Hg2SO4 (P2/c): theory against experiment

Formation energy. In the lab it is -743.58 kJ/mol, or -1.101 eV/atom (formation enthalpy, 298 K), -741.7 kJ/mol, or -1.098 eV/atom (formation enthalpy, 298 K), -743.1 kJ/mol, or -1.1 eV/atom (formation enthalpy, monoclinic, 298 K) and -741.99 kJ/mol, or -1.0986 eV/atom (formation enthalpy, 298 K). Calculations give -1.041 eV/atom with rev-vdW-DF2, -1.018 eV/atom with PBE0, -1.181 eV/atom with LDA, -1.044 eV/atom with r²SCAN, corrected for spin-orbit coupling, -1.07 eV/atom with r²SCAN+rVV10, corrected for spin-orbit coupling, -1.012 eV/atom with HSE06, -1.055 eV/atom with SCAN, -0.938 eV/atom with MS2, -0.938 eV/atom with PBE, -1.051 eV/atom with r2SCAN, -0.899 eV/atom with revTPSS, -1.023 eV/atom with PET-OMATPES (a learned potential that was trained on r²SCAN), at its own relaxed structure and not DFT's, -1.077 eV/atom with r²SCAN+D4 and -0.969 eV/atom with PBE+D3.

Volume. Measurements give 16.61 Å³/atom (diffraction). Calculations give 16.94 Å³/atom with vdW-DF-cx, 17.72 Å³/atom with HSE06, 16.96 Å³/atom with PBEsol, 17.65 Å³/atom with PBE0, 16.68 Å³/atom with r²SCAN0, 15.84 Å³/atom with LDA, 18.5 Å³/atom with B3LYP, 16.91 Å³/atom with r2SCAN, 17.44 Å³/atom with PBE+D3, 16.65 Å³/atom with HSEsol, 17.24 Å³/atom with LAK, 16.61 Å³/atom with r²SCAN+D3(BJ), 16.8 Å³/atom with HSE06+D3 and 18.51 Å³/atom with PBE.